Q: What does DFT-HSE06 give for orthorhombic CdAg2GeS4 (Pmn2_1)?
A: The calculated minimum direct band gap is 1.79 eV.
As measured, CdAg2GeS4 (Pna21) has a band gap of 2.32 eV (UV/vis/NIR diffuse reflectance).

Q: What does DFT-HSE06 give for griceite (lithium fluoride)?
A: The calculated Eg is 11.79 eV.
Experiment gives it a band gap of 13.7 eV (rock salt, mostly low-temperature values).

Task: estimate the r2SCAN+rVV10 result for rhombohedral Rb31GaB2F8Br24Cl6 (R3m).
Answer: shear modulus G 7 GPa and modulus of elasticity in tension 19 GPa

Q: What does DFT-r2SCAN give for tetragonal InBrF2 (P4_2/mnm)?
A: The total magnetic moment per atom is 0.00 μB/atom.

Task: estimate the DFT-r2SCAN result for Sc3Zr7Mo2N12 (C2/m).
Answer: formation energy ΔEcp relative to the most competing phases 32 meV atom⁻¹ and electronic density of states at the Fermi level N(EF) 0.22 per eV per atom

Task: estimate the DFT-r2SCAN result for Tl4Ba3V2O8TeBr2 (P-3m1).
Answer: enthalpy of formation -2.21 eV per atom

Task: estimate the r2SCAN+rVV10 result for the (010) surface of AlNbMoO6 (Cmmm).
Answer: surface energy σ 1.39 J m⁻²

Task: estimate the DFT-r2SCAN result for Ba2PtAu2 (Cmce).
Answer: cell volume per atom 27.3 Å^3/atom

Task: estimate the DFT-HSE06 result for tetragonal Y2Ca3Si3O12 (I4_1/acd).
Answer: calculated minimum direct band gap 4.99 eV

Task: estimate the DFT-r2SCAN result for LaCo2B2 (I4/mmm).
Answer: theoretical density 7.02 g/cm^3, formation energy ΔEcp relative to the most competing phases -55 meV atom⁻¹, E_coh 5.57 eV per atom and electronic density of states at the Fermi level N(EF) 0.40 per eV per atom

Task: estimate the DFT-r2SCAN result for SrCoGe2 (Cmcm).
Answer: total magnetic moment per atom 0.00 μB/atom

Q: What does r2SCAN+rVV10 give for rhombohedral Th2SiTe2 (R-3m) (remark: without spin-orbit coupling)?
A: The calculated Eg is 0.14 eV.

Q: What does r2SCAN+rVV10 give for orthorhombic In4MgON4 (Cmc2_1)?
A: The calculated Eg is 0.29 eV.

Task: estimate the RPBE result for the (301) surface plane of orthorhombic CoMo2As3 (Pnma).
Answer: RPBE ΔE_ads(*H) -0.65 eV, RPBE ΔE_ads(*Cl) -1.62 eV and ΔE_H* − ΔE_Cl* (RPBE) 0.97 eV

Q: What does a hydrogen-like model (on r2SCAN's band mass) give for Sb_{Sn} in tetragonal Sn2GeO6 (P4_2/mnm) (remark: a hydrogen-like estimate)?
A: The donor level below the CBM is 0.02 eV and the ionisation energy of the defect's deepest level with respect to the closer band edge is 0.02 eV.

Q: What does DFT-HSE06 give for CdCN2 (R-3m)?
A: The cell volume per atom is 13.3 Å^3/atom.
As measured, it has a volume of 13.10 Å³/atom (diffraction).

Task: estimate the DFT-r2SCAN result for the (310) surface plane of orthorhombic Al3Au4Cu2 (Imm2) (slab: large).
Answer: Ead of H using r²SCAN 0.03 eV, E_ads of CO (r2SCAN) -0.70 eV and atomic hydrogen adsorption energy minus CO adsorption energy from the r²SCAN meta-GGA 0.73 eV

Q: What does DFT-r2SCAN give for the (112) surface plane of tetragonal TiPtCl6 (I4_122) (remark: on (112), next to Pt)?
A: The EFS(H2 dissociation, adjacent fragments, r²SCAN) is -1.53 eV.

Q: What does DFT-HSE06 give for trigonal vanadia (V2O5) (P321)?
A: The calculated Eg is 3.40 eV.
When V2O5 (Pmmn) is measured, the band gap is 2.17 eV.

Q: What does DFT-r2SCAN give for the (101) surface plane of monoclinic Ir6Rh3Ni2W5 (Pm) (spin-restricted)?
A: The surface energy σ is 3.08 J m⁻².

Q: What does DFT-r2SCAN give for the (011) surface of Na3YI2Br4 (P21/c)?
A: The surface energy σ is 0.16 J m⁻².

Q: What does DFT-r2SCAN give for Ti2Mn2GeAs (Pmc21)?
A: The shear modulus G is 73 GPa and the modulus of elasticity in tension is 177 GPa.

Q: What does DD-r2SCANH with spin-orbit coupling give for cubic TaAlPb2O6 (Fm-3m)?
A: The energy by which the lowest direct gap exceeds the band gap with the DD-r2SCANH functional is 0.00 eV.

Task: estimate the DFT-r2SCAN result for tetragonal Be2Bi2SiO7 (P-42_1m).
Answer: clamped-ion permittivity ε∞ computed with the r2SCAN functional 4.58